As measured, PdTe (P63/mmc) has a volume of 21.17 Å³/atom (diffraction). When kotulskite (PdTe) [P6_3/mmc, hexagonal] is calculated with DFT (r2SCAN), the volume is 21.7 Å³/atom.
We ran r2SCAN+U on ZnNiGe2O6 [R3, rhombohedral] and found that its energy of formation is -1.75 eV/atom.
We ran DFT (r2SCAN) on Ni2PtSb [I4/mmm, tetragonal] and found that its density is 12.74 g/cm³, its energy above competing phases is 105 meV/atom, its cohesive energy is 4.50 eV/atom and its states at Fermi level is 0.65 per eV per atom.
We ran DFT-PBEsol on Os4AlSi3 [P4/mmm, tetragonal] and found that its bulk modulus is 294 GPa.
We ran hybrid DFT (HSE06) on Sr2HfO4 [Pbam, orthorhombic] and found that its calculated band gap is 5.00 eV.
When the (10-12) surface of Ca3Mg6SnGeSi3 [P63] is calculated with DFT (r2SCAN), the surface energy is 0.92 J/m2.
We ran DFT (r2SCAN) on ZrGe2O6 [P-31m, trigonal] (temperature: 300) and found that its lattice thermal conductivity in its best direction at 300 K by the Boltzmann equation in r2SCAN is 17.79 W/(m K), its mean lattice thermal conductivity with one isotope of each element at 300 K by the Boltzmann equation in r2SCAN is 17.61 W/(m K), its share of the heat-carrying phonons' scattering that is by four-phonon collisions at 300 K by the Boltzmann equation in r2SCAN is 2.2 %, its free path beyond which half of the heat is carried at 300 K by the Boltzmann equation in r2SCAN is 54.2 nm, its lattice thermal conductivity along a at 300 K by the Boltzmann equation in r2SCAN is 17.79 W/(m K) and its lattice thermal conductivity along b at 300 K by the Boltzmann equation in r2SCAN is 17.79 W/(m K).
When BaGa2Si2As2 [R-3m, rhombohedral] is calculated with hybrid DFT (HSE06), the calculated band gap is 0.14 eV.
We ran r2SCAN+rVV10 on Ca2PtInGaAs3 [P-3m1, trigonal] and found that its energy of formation is -0.87 eV/atom.
We ran DFT (r2SCAN) on Sr7Ag3 [P6_3mc, hexagonal] and found that its calculated band gap is 0.00 eV.
When Bi8TiF6 [P1, triclinic] is calculated with DFT (r2SCAN), the bulk modulus is 19 GPa.
We ran DFT (r2SCAN) on Zr2CoNiGeSb [P2_1/m, monoclinic] and found that its net moment is 0.00 μB/atom.